Calculated properties

NbAu4, (0001) film, about 12 Å thick ({111} on the underlying cubic axes) by MGGAC → density of states within about 0.2 eV of the Fermi level 0.474 states/eV per atom
ScHfCuGa [F-43m, #216], neutral Sc on the Cu site (Sc_Cu), 32-atom cell by r2SCAN+D3(BJ)-ATM → density of states within about 0.4 eV of the Fermi level 0.593 states/eV per atom, spin polarisation near the Fermi level 10.81 %, net spin moment of the cell 9.201 μB, largest spin moment on one atom 0.932 μB
HfTiMoSi6 [P2, #3], Ag-on-Ti substitution (Ag_Ti), 1 in 4 by r2SCAN+SOC (remark: doubtful: it includes the strain energy of another functional's geometry) → substitution energy 4.1 eV
NbTi5Si6 [Immm], Ge substituting for Si (site 1 of 3), 1 in 12 by r2SCAN+SOC → density of states within about 0.4 eV of the Fermi level 0.549 states/eV per atom
D019 Ti3In [P63/mmc], Au substituting for In, 1 in 6 by r²SCAN → substitution energy 0.1 eV
MgLa2Pd3As4 [P-4m2, #115], neutral La vacancy defect (Vac_La), 40-atom cell by r2SCAN-L → density of states within about 0.4 eV of the Fermi level 0.372 states/eV per atom
chalcopyrite ZnSiAs2 [I-42d], Sb substituting for Zn, 1 in 16 by PET-MAD-S 1.6 (machine-learned potential) → substitution energy 3.1 eV
SrPdIn [P31m, #157], neutral In vacancy defect (Vac_In), 27-atom cell, from the pure elements by GGA-PBEsol → formation energy 1.4 eV
Re2SeTe3 [P-1, #2], 2D form, 1 layer by BEEF-vdW (remark: doubtful: it includes the strain energy of another functional's geometry) → formation energy -0.1 eV per atom
CaCo2B2N [I4/mmm, #139], (100) facet, 3.4 Å film by PBEsol+SOC → net magnetic moment 0.3 μB per atom
BaZnO2 [Pna2_1, #33], (010) facet, 11.0 Å film by HSE12 → ionization potential 4.8 eV
CaMgIn [Pnma, #62], (100) facet, 7.7 Å film by HSE → work function 3.0 eV
ScMnSi, (100) film, about 8 Å thick (on the ordered crystal's own axes), with Fe for the outermost Mn by PBEsol+DMFT → largest lasting moment of a d shell in the paramagnet 1.477 μB, largest instantaneous moment of a d shell 2.385 μB, mass enhancement of the quasiparticles 2.821
La2NiCdSb4 [P-4m2, #115], neutral Ni on the Sb site (Ni_Sb) (site 2 of 3), 32-atom cell by r²SCAN → density of states within about 0.4 eV of the Fermi level 0.513 states/eV per atom
CuCNS [P63mc], B substituting for Cu, 1 in 8 by DD-RSH-CAM → computed widest gap near the Fermi level 1.455 eV, net spin moment of the cell 2 μB, largest spin moment on one atom 0.446 μB [expt.: undoped CuCNS (P63mc): band gap 3.6 eV]
La2Ir4CuAs3 [P-4m2, #115], neutral As on the Ir site (As_Ir) (site 2 of 3), 40-atom cell, from the pure elements by r²SCAN → formation energy 1.6 eV
LiInI4O12 [P-1, #2] by r2SCAN+D3(BJ) → volume 15 Å³ per atom
CoNiGe [Pmc2_1, #26], neutral Ni on the Ge site (Ni_Ge) (next to 3 Co and 7 Ni), 24-atom cell by LDA (remark: doubtful: the smearing may have much effect on the result) → net spin moment of the cell 0.004 μB, largest spin moment on one atom 0.001 μB
Y3AuAl3Ge2 [P-62m] by BEEF-vdW (remark: doubtful: it includes the strain energy of another functional's geometry) → formation energy -0.7 eV per atom
MgZn2Al2 [I4/mmm, #139], Ni-on-Zn substitution (Ni_Zn), 1 in 10 by r²SCAN → substitution energy -0.6 eV
ZrTa8Nb2 [C2/m, #12], (001) facet, 21.4 Å film by r²SCAN → mean distance to the nearest neighbour 2.805 Å, distance between the film's outermost nuclei 20.45 Å, shortest distance between two atoms 2.700 Å
CaHe2ZrF6 [Fm-3m, #225], (110) facet, 12.1 Å film by GGA-PBEsol → surface energy 0.5 J/m²
Rh6BSn4 [P6_3/mmc, #194], neutral Sn vacancy defect (Vac_Sn) (site 1 of 3), 44-atom cell, from the pure elements by r²SCAN → formation energy 3.5 eV
Ba2SrCa [P4mm, #99] by SCAN+rVV10 → density of states within about 0.4 eV of the Fermi level 1.318 states/eV per atom